According to PBEsol+DMFT, BaMoPO₆ in P312 has a largest lasting magnetic moment of any d shell in the paramagnetic regime of 0.907 Bohr magnetons and a max. instantaneous d moment of 1.652 Bohr magnetons.
At the HSEsol level, BS in Fmm2 shows a reflectance (589 nm) of 17.93 %, a real part of the complex refractive index at 589 nm of 2.469, a k (589 nm) of 0.000, a real part of the complex refractive index at 193 nm of 4.050 and a k (193 nm) of 0.641.
At the r²SCAN level, Zr5NbC5 in C2/m shows a shortest center-to-vertex distance in the C coordination polyhedron of 2.248 angstrom and a d_max from C to its first coordination shell of 2.365 angstrom.
At the PBEsol+D3(BJ) level, CsAlS₂ in C2/c shows a calculated bandgap energy of 3.23 eV.
At the r²SCAN level, Hf5C4As in Immm shows a compression modulus of 208 GPa.
According to PET-OMat-S (machine-learned potential), VAu in P2₁/m (remark: without LO-TO splitting) has a highest Γ-point phonon frequency of 265 cm^-1.
According to r²SCAN, ScAg₂O₄ in I4₁/a (+1.5% strain along [001], no Poisson relaxation) (remark: doubtful: the average over energy may be far from the value at the Fermi level itself, and can even change the other way) has a near-Fermi-level density of states (DOS, window half-width ≈ 0.4 eV) of 0.513 states/eV per atom.
At the MACE-MPA-0 (machine-learned potential) level, Hf₃TiP₄ in P3m1 shows a ΔE (vs. P6̄m2 phase) of -4.76 meV per atom.
According to optB88-vdW, Sn₃S₅Te in P3m1 (remark: doubtful: it includes the strain energy of another functional's geometry) has a formation energy of -0.43 eV atom⁻¹.
According to r²SCAN, Ca₆SbP₅ in P31m has a hole effective mass (harmonic mean over directions) of 0.496 m_0.
According to LDA, a nanosheet of ZrSiTe (remark: doubtful) has an electron work function of 4.95 eV.
According to Hartree-Fock, C₃₀H₁₂O₄ in P1̄ (at 2 GPa) has a calculated min. direct gap of 6.326 eV. In the lab, C30H12O4 (P-1) shows an optical gap of 2.2 eV (film, UV-vis absorption onset).